Calculated properties

* CaPtInGa (C2/m): DFT (r2SCAN) volume 20.9 Å³ per atom
* Cu₃AuZn₄ (P4/mmm, tetragonal): DFT (r2SCAN) volume 13.3 Å³ per atom
* Rb2KNaI4 (P2/m): r2SCAN+rVV10 volume 43.1 Å³ per atom
* La₂NTeF (I4̄m2, tetragonal): DFT (r2SCAN) volume 22.9 Å³ per atom
* Rb₂LiTiF₆ (Immm, orthorhombic): r2SCAN+U volume 14.1 Å³ per atom
* CsPbLaO3 (P21/m): r2SCAN+rVV10 volume 20.9 Å³ per atom
* MgFeB₁₄ (Imma, orthorhombic): DFT (r2SCAN) volume 7.7 Å³ per atom
* Ca₃Pt₄Cd₈ (Fm3̄m, cubic): DFT (r2SCAN) volume 20.7 Å³ per atom [experimental value: volume = 20.55 Å³/atom (293 K, diffraction)]
* NaBaAsO₄ (P3m1, trigonal): DFT (r2SCAN) volume 15.2 Å³ per atom
* LaV2Ge2 (I4/mmm): DFT (r2SCAN) volume 19.4 Å³ per atom
* Sr₂CaSbO₆ (C2/m, monoclinic): DFT (r2SCAN) volume 14.4 Å³ per atom
* Cs2K2ZnBi2 (R-3m): r2SCAN+rVV10 volume 48.0 Å³ per atom
* Pb(SeO₃)₂ (P2₁/c, monoclinic): DFT (r2SCAN) volume 16.2 Å³ per atom
* AgTcF₅ (C2/c, monoclinic): DFT (r2SCAN) volume 15.6 Å³ per atom
* La₂AuAs₂O (C2/m, monoclinic): DFT (r2SCAN) volume 22.4 Å³ per atom
* WNi2Rh6 (C2/m): DFT (r2SCAN) volume 13.3 Å³ per atom
* EuMo₂Ge₂N (P4/mmm, tetragonal): DFT (r2SCAN) volume 16.5 Å³ per atom
* CuRhVS₄ (Imma, orthorhombic): DFT (r2SCAN) volume 16.9 Å³ per atom
* Fe₅Co (P1̄, triclinic): DFT (r2SCAN) volume 11.5 Å³ per atom
* Rb2RhTe3O12 (R-3m): DFT (r2SCAN) volume 14.4 Å³ per atom
* Au₈In₃Ga₂ (C2/m, monoclinic): DFT (r2SCAN) volume 20.0 Å³ per atom
* BaAgAu₄Sn₂ (R3̄m, rhombohedral): DFT (r2SCAN) volume 23.7 Å³ per atom
* La₂NiIr₃Sn₄ (P4̄m2, tetragonal): DFT (r2SCAN) volume 21.8 Å³ per atom
* SrIr2PdGa4 (R-3m): DFT (r2SCAN) volume 18.1 Å³ per atom
* GeOSe (C2): r2SCAN+rVV10 volume 22.1 Å³ per atom
* ErTmF₆ (Fm3̄m, cubic): DFT (r2SCAN) volume 19.5 Å³ per atom
* Pd4CuAl3 (P4/mmm): DFT (r2SCAN) volume 13.9 Å³ per atom
* C₁₁H₁₈F₃NO₃ (P2₁/m, monoclinic): r2SCAN+rVV10 volume 8.7 Å³ per atom
* LiGdPo₂ (R3̄m, rhombohedral): r2SCAN+rVV10 volume 31.0 Å³ per atom
* La₅MgZn₆ (Immm, orthorhombic): DFT (r2SCAN) volume 25.0 Å³ per atom
* BaLaCo₄As₄ (P4/mmm, tetragonal): DFT (r2SCAN) volume 18.6 Å³ per atom
* Y₁₁Cu₄In₉ (Cmmm, orthorhombic): DFT (r2SCAN) volume 24.2 Å³ per atom